compound	space group	system	theory	remark	result	measured
polar orthorhombic (Pca21) HfO2 with Yb on 12.5% of the cation sites and compensating vacancies on 3.12% of the O sites	-	stress-free, one quasi-random Hf28Yb4O62 cell	r²SCAN	not checked against measurements	lattice constant a 5.251 Å; lattice constant b 5.060 Å; lattice constant c 5.112 Å	-
Cu2TiAl	Fm-3m	-	RPBE	-	lattice constant a 6.0898 Å	a = 6.024 Å (diffraction)